RbMgRhCl6 (P312) by r²SCAN => cell parameter a 6.281 Å, length of lattice vector c 7.451 Å, ρ 2.775 g/cm³, mean distance to the closest neighbouring atom 2.475 Å
NbIrCo2 (P4/mmm), -0.8% biaxial strain in the (110) plane by r²SCAN => cell parameter a 3.723 Å, length of lattice vector c 3.667 Å, ρ 13.17 g/cm³, mean distance to the closest neighbouring atom 2.613 Å, shortest Ir nearest-neighbour distance 2.613 Å, distance from iridium to the furthest atom in its first coordination sphere 2.650 Å
In5P2AsSb2 (R3m) by r²SCAN => cell parameter a 4.387 Å, length of lattice vector c 53.92 Å, ρ 5.291 g/cm³, mean distance to the closest neighbouring atom 2.636 Å
LuCoH6 (R-3m) by r²SCAN => cell parameter a 4.200 Å, length of lattice vector c 10.95 Å, ρ 7.145 g/cm³, mean distance to the closest neighbouring atom 1.600 Å, shortest Lu nearest-neighbour distance 2.322 Å, distance from lutetium to the furthest atom in its first coordination sphere 2.322 Å
Sr2ThLi2S5 (C2/m) by r²SCAN => cell parameter a 13.46 Å, b 4.074 Å, length of lattice vector c 9.953 Å, ρ 4.143 g/cm³, mean distance to the closest neighbouring atom 2.655 Å, interaxial angle β in the conventional cell 121.4 °
alpha-Zn3V2O8 by HSE06 => cell parameter a 6.102 Å, b 11.55 Å, length of lattice vector c 8.255 Å, ρ 4.863 g/cm³, mean distance to the closest neighbouring atom 1.778 Å, average distance from V to its 4 nearest neighbors 1.711 Å [lab value: a = 6.088, b = 11.489, c = 8.28 Å (single crystal, single-crystal X-ray diffraction, on the paper's own axes), density 5000 kg/m³]
In5GaP4Sb2 (C222), uniaxial [010] strain of -0.5% by HSE06 => cell parameter a 6.047 Å, b 18.04 Å, length of lattice vector c 6.047 Å, ρ 5.092 g/cm³, mean distance to the closest neighbouring atom 2.547 Å, shortest In nearest-neighbour distance 2.573 Å
Pd, -1.5% biaxial strain parallel to (111) by r²SCAN => cell parameter a 3.891 Å, ρ 12.01 g/cm³, mean distance to the closest neighbouring atom 2.722 Å, shortest Pd nearest-neighbour distance 2.722 Å, distance from palladium to the furthest atom in its first coordination sphere 2.780 Å, ε⊥ (normal to the (111) plane) 1.638 % [lab value: unstrained Pd (Fm-3m): a = 3.88 Å, density 12 g/cm³ (near STP)]
2H-CuAlO2 by r²SCAN => cell parameter a 2.843 Å, length of lattice vector c 11.31 Å, ρ 5.138 g/cm³, mean distance to the closest neighbouring atom 1.875 Å, average distance from Cu to its 2 nearest neighbors 1.866 Å [lab value: a = 2.858, c = 11.293 Å (diffraction); CuAlO2 (rhombohedral, R-3m): density 5.104 g/cm³ (X-ray)]
chi-WCo3 by r²SCAN => cell parameter a 5.053 Å, length of lattice vector c 4.109 Å, ρ 13.19 g/cm³, mean distance to the closest neighbouring atom 2.483 Å, shortest W nearest-neighbour distance 2.527 Å, distance from tungsten to the furthest atom in its first coordination sphere 2.539 Å [lab value: a = 5.12, c = 4.116 Å (quoted from experiment)]
w-BN (P63mc), -2.4% uniaxial strain along [1-100] by r²SCAN => cell parameter a 2.503 Å, length of lattice vector c 4.216 Å, ρ 3.553 g/cm³, mean distance to the closest neighbouring atom 1.535 Å, shortest B nearest-neighbour distance 1.535 Å, distance from boron to the furthest atom in its first coordination sphere 1.578 Å [lab value: unstrained BN (w-BN, P63mc): a = 2.55, c = 4.213 Å (298 K, X-ray structural analysis); unstrained BN (wurtzite, P63mc): density 3.48 g/cm³ (300 K)]
CuIn2 (Fm-3m) by r²SCAN => cell parameter a 6.300 Å, ρ 7.789 g/cm³, mean distance to the closest neighbouring atom 2.728 Å, average distance from Cu to its 8 nearest neighbors 2.728 Å